Computed values

With DFT-LDA, we obtain for a 2D sheet of SSeSnZn [P3m1] (1 layer) (remark: doubtful) an ionization potential (IP) of 5.82 eV. Calculations on the Al2O7Si2(010) surface [P21/c] (14.0 Å film) with PBEsol+D3(BJ) yield an ionization potential (IP) of 7.86 eV. Calculations on a neutral Pd vacancy in PbPdO2 [Imma] (32-atom cell) with HSE yield a density of states N(E) averaged over approximately EF ± 0.4 eV of 0.217 states/eV per atom. With rev-vdW-DF2, we obtain for CN2NbTi2 [I4/mmm] a density of states N(E) averaged over approximately EF ± 0.4 eV of 0.383 states/eV per atom. Experiment gives CdSe6Zn5 (alloy, F-43m) a band gap of 2.43 eV (295 K, free-exciton photoluminescence). Calculations on CdSe6Zn5 [Cm] with DD-r2SCANH yield a theoretical widest band gap in the vicinity of the Fermi level of 2.595 eV and a theoretical E_LUMO − E_HOMO of 2.595 eV. With PET-OMat-S (machine-learned potential), we obtain for Al5Sb3Se3 [Pmm2] a cell volume per atom of 29.3 A^3/atom. Calculations on LuO8ScTa2 [P2] with DFT-LDA (remark: doubtful: it includes the strain energy of another functional's geometry) yield an E_mix (ref. ScTaO4 and LuTaO4, both P2/c) of 15.05 meV/atom. With PBEsol+D3, we obtain for I on the Cl site (I_Cl) in AuCl [I41/amd] (25% I) a theoretical widest band gap in the vicinity of the Fermi level of 2.237 eV and a theoretical E_LUMO − E_HOMO of 2.237 eV. With HSE, we obtain for a 2D sheet of CoSe [R-3m] (4 layers) a theoretical band gap of 0.00 eV. Calculations on Li on the Mg site (Li_Mg) (site 3 of 3) in ordered Mg0.75Zn0.25O [C2/m] (1 in 12) with HSE yield a theoretical widest band gap in the vicinity of the Fermi level of 3.193 eV, a theoretical E_LUMO − E_HOMO of 0.752 eV, a cell spin magnetic moment of 1 μ_B and a largest single-site spin moment (m_max) of 0.508 μ_B. Calculations on AgAu [P-6m2] with GGA-PBEsol yield a density of states N(E) averaged over approximately EF ± 0.2 eV of 0.289 states/eV per atom and an average vF of 12.75 10⁵ m/s. Calculations on Ba2HfS8Sr2Ti [Amm2] with MACE-MPA-0 (machine-learned potential) yield an ω_max(Γ) of the simulation cell of 447.9 1/cm. With GGA-PBEsol, we obtain for GaO4Sb [C2/m] a cell volume per atom of 12.6 A^3/atom. Calculations on In on the Zn site (In_Zn) in Al2LaPd4Zn [R-3m] (1 in 4) with OFR2 (remark: doubtful: it includes the strain energy of another functional's geometry) yield a substitution energy of 0.62 eV. With HSEsol, we obtain for the La2O2Pd(101) surface [I4/mmm] (11.3 Å film) an ionization potential (IP) of 2.05 eV. Calculations on the PbTe3(100) surface [P4/nmm] (6.7 Å film) with r²SCAN yield a work function of 4.79 eV. Calculations on a slab model of the (110) surface of La5ScZn4 (about 8 Å thick, with Hg for the outermost Zn) with GGA-PBEsol yield a work function of 3.34 eV. Calculations on Co2Cu2In2BiSb [Pm] with PET-OMat-S (machine-learned potential) yield a heat of formation of 0.13 eV atom⁻¹. With r2SCAN+D3(BJ)-ATM+SOC, we obtain for a neutral Hf vacancy (V_Hf) (14-fold site) in Hf6In2Pt [P-62m] (27-atom cell) a density of states N(E) averaged over approximately EF ± 0.4 eV of 0.856 states/eV per atom. Calculations on the Ge3N4O3Y2(100) surface [P-421m] (11.7 Å film) with HSEsol yield a theoretical minimum direct band gap of 3.295 eV. With TPSS, we obtain for CO3Sr [P21/m] (remark: doubtful) an electron effective mass of 1.22 mₑ. With r²SCAN, we obtain for BeCd3Te6Zn2 [P1] a cell parameter a of 4.381 Å, a cell parameter along the b axis of 7.271 Å and a c lattice constant of 11.74 Å. With HSE, we obtain for Bi2CsF7 [Cmmm] a heat of formation of -2.57 eV atom⁻¹. Calculations on ordered Zr0.5Ti1.5Mn [P4/mmm] with HSE yield a C33 of 207.9 GPa, a C44 of 50.66 GPa, a Poisson's ratio (Voigt–Reuss–Hill average) of 0.299, a speed of sound (longitudinal, polycrystalline) of 6.112 km s⁻¹, a shear sound speed (polycrystalline) of 3.274 km s⁻¹ and a Debye temperature from elastic wave velocities of 436.9 K. Calculations on Li on the Cu site (Li_Cu) in As4CuLa2Ni3 [P-4m2] (1 in 4) with r2SCAN+rVV10 (remark: doubtful: it includes the strain energy of another functional's geometry) yield a substitution energy of -0.82 eV. Calculations on a neutral Sb antisite on the Ta site (Sb_Ta) in GaSbTa6 [Pm-3] (32-atom cell, from the pure elements) with r²SCAN yield a defect formation enthalpy ΔHf of 0.91 eV. With GGA-PBEsol, we obtain for Al4As2GaN3 [P1] an E_mix (ref. Al5N3As2 and Ga5N3As2, both C2) of 19.38 meV/atom. With r²SCAN, we obtain for a neutral Cu vacancy (site 2 of 3) in Pt6AuCu5 [Immm] (36-atom cell, from the pure elements) a defect formation enthalpy ΔHf of 1.48 eV. With r²SCAN, we obtain for Ba2Zn3GaSn4 [P-4m2] a cell volume per atom of 26.0 A^3/atom. With r²SCAN, we obtain for ordered MnAl0.5Ga2.5 [C222] a net magnetization of 0.79 μB/atom. With vdW-DF2, we obtain for a slab model of the (100) surface of Co4MnNi4 (about 11 Å thick (on the ordered crystal's own axes), with Pd for the outermost Ni) a work function of 5.05 eV. With HSE03, we obtain for Pb substituting for Bi in Sc2Zr2BiAs [I4mm] (1 in 5) a density of states N(E) averaged over approximately EF ± 0.4 eV of 0.774 states/eV per atom.